| crystal | space group | system | theory | remark | result | measured |
|---|---|---|---|---|---|---|
| PtNi3Ta8 | P422 | - | DFT-PBEsol | - | electronic density of states near the Fermi level (within about 0.4 eV) 0.870 states/eV per atom | - |
| MoV4Ti | F-43m | - | OFR2 | - | electronic density of states near the Fermi level (within about 0.2 eV) 1.678 states/eV per atom | - |
| MoReS4 | P21/m | at 4 GPa | rev-vdW-DF2 | - | atomic volume 16.9 Å³ per atom | - |
| AuAsO2 | C2/m | - | DFT-PBEsol | - | average nearest-neighbor distance at the 6-coordinate As site 2.231 Å | - |
| Al4GaAsSb4 | Imm2 | under 3 GPa | hybrid DFT (HSE06) | - | calculated VBM–CBM gap 1.42 eV | - |
| C18H8N4Te2 | C2/m | +2% biaxial strain in the (001) plane | r2SCAN+D3(BJ) | - | electronic density of states near the Fermi level (within about 0.4 eV) 0.127 states/eV per atom; energy relative to the unstrained structure 0.796 meV atom⁻¹; average in-plane stress (tensile positive) 0.489 GPa | - |
| Al7Ni3Pt2Ir2 | P4/mmm | - | MACE-MPA-0 (machine-learned potential) | - | ΔHf -0.82 eV atom⁻¹ | - |
| MoCrS4Cl | P4/nmm | - | rVV10 | - | bulk modulus B0 35 GPa | - |
| Sn4PtNiFe2V4 | I-4 | - | MACE-MPA-0 (machine-learned potential) | - | VRH shear modulus G 32.24 GPa; isotropic Young's modulus in the Voigt–Reuss–Hill (VRH) scheme 89.32 GPa; elastic stiffness constant C11 190.8 GPa; elastic stiffness constant C12 102.7 GPa; elastic stiffness constant C13 92.99 GPa; elastic stiffness constant C33 209.5 GPa | - |
| K3TeO4F | P-43m | - | DFT (r2SCAN) | - | electron effective mass m* 0.76 m₀ | - |
| SrBaSi4 | P2/m | - | WC | doubtful: it includes the strain energy of another functional's geometry | ΔHf -0.42 eV atom⁻¹ | - |
| wurtzstannite SnZnCu2S4 | - | under 4 GPa | M08-HX | - | strong-absorption onset (α = 10 μm⁻¹) 4.743 eV; optical reflectance for 589 nm light 15.50 %; refractive index n (λ = 589 nm) 2.299; absorption index k at 589 nm 0.000; refractive index n (λ = 193 nm) 2.771; absorption index k at 193 nm 0.594 | SnZnCu2S4 (I-4) at ambient pressure: refractive index = 2.694 (at 1549.8 nm, 300 K, spectroscopic ellipsometry) |
| C3H3BrN2S3 | P2_1/m | - | rVV10 | - | atomic volume 16.0 Å³ per atom | - |
| CaSeF6 | C2/m | - | DFT (r2SCAN) | - | D_calc 2.900 g/cm³; cell length a 9.717 Å; cell length b 5.938 Å; lattice constant c 5.627 Å; conventional unit-cell parameter β 124.7 degrees | - |
| Mg2SiS4 | P-3m1 | uniaxial ε_[11-20] = +2%, ε⊥ = 0 | PBE0 | - | calculated VBM–CBM gap 4.01 eV | - |
| HfSc2MgO6 | R-3 | - | hybrid DFT (HSE06) | - | electron effective mass m* 2.35 m₀ | - |
| FeGa3 | P42/mnm | - | ωB97X | - | calculated Eg^dir 5.484 eV | - |
| CdAg2GeTe3Se | Cm | - | hybrid DFT (HSE06) | - | calculated VBM–CBM gap 0.56 eV | - |
| Nb2Si3C5 | I-4m2 | - | DFT (r2SCAN) | - | cell length a 3.196 Å; lattice constant c 23.25 Å; D_calc 4.619 g/cm³; nearest-neighbor distance averaged over all atoms 1.950 Å; shortest C–neighbor distance in the first coordination shell 1.902 Å; longest center-to-vertex distance in the C coordination polyhedron 2.098 Å | - |
| L10 RhV | - | - | DFT (r2SCAN) | - | cell length a 2.723 Å; lattice constant c 3.626 Å; D_calc 9.499 g/cm³; nearest-neighbor distance averaged over all atoms 2.645 Å | a = 2.749, c = 3.595 Å (diffraction) |
| PbBi2Te2Se2 | P2/m | - | r2SCAN+rVV10 | - | directionally averaged hole effective mass (harmonic mean) 0.212 m₀ | - |
| NbTa5 | P-3m1 | uniaxial ε_[0001] = +1.5%, ε⊥ = 0 | vdW-DF3-opt1 | - | electronic density of states near the Fermi level (within about 0.2 eV) 1.350 states/eV per atom | - |
| Sn3V2S6Se4 | P3m1 | - | rev-vdW-DF2 | - | DOS spin polarization near EF 67.68 %; maximum site-projected spin moment 1.196 Bohr magnetons | - |
| In5Pd8Ni | Amm2 | - | SOGGA | - | atomic volume 15.9 Å³ per atom | - |